DFT results

Formula  Space group  Case  observed  Functional  Remark  Result
CuCa<sub>2</sub>O<sub>3</sub>  Immm  (100) in-plane biaxial strain of +2%  unstrained CuCa2O3 (Immm): volume 12.56 Å³/atom (diffraction)  r²SCAN  -  volume per atom 12.8 Å³/atom
Al<sub>3</sub>Pt<sub>2</sub>  P-3m1  -  -  optB88-vdW  -  lowest zone-center optical phonon frequency (negative if imaginary) 98.97 cm⁻¹
Mg4TeS3  P-43m  -  -  r²SCAN  doubtful  hole eff. mass (directional harmonic avg.) 0.753 mₑ
ScBiO3  R-3  at 2 GPa  -  SCAN  -  computed lowest direct band-gap energy E<sub>dir</sub> 2.622 eV
AlGa<sub>3</sub>PAs<sub>3</sub>  Amm2  -  -  PBEsol+D3(BJ)  -  computed lowest direct band-gap energy E<sub>dir</sub> 1.020 eV
Cd<sub>4</sub>BeS<sub>4</sub>Se  R3m  -  -  HSE  -  computed lowest direct band-gap energy E<sub>dir</sub> 1.910 eV
In<sub>2</sub>Ni<sub>4</sub>CaLa  P-6m2  -  -  r2SCAN+rVV10+SOC  -  electronic DOS in a window of about ±0.2 eV centered on the Fermi energy 0.624 states/eV per atom
GaNbO4  I-4m2  -  -  MS2  doubtful: it includes the strain energy of another functional's geometry  heat of formation -2.31 eV atom⁻¹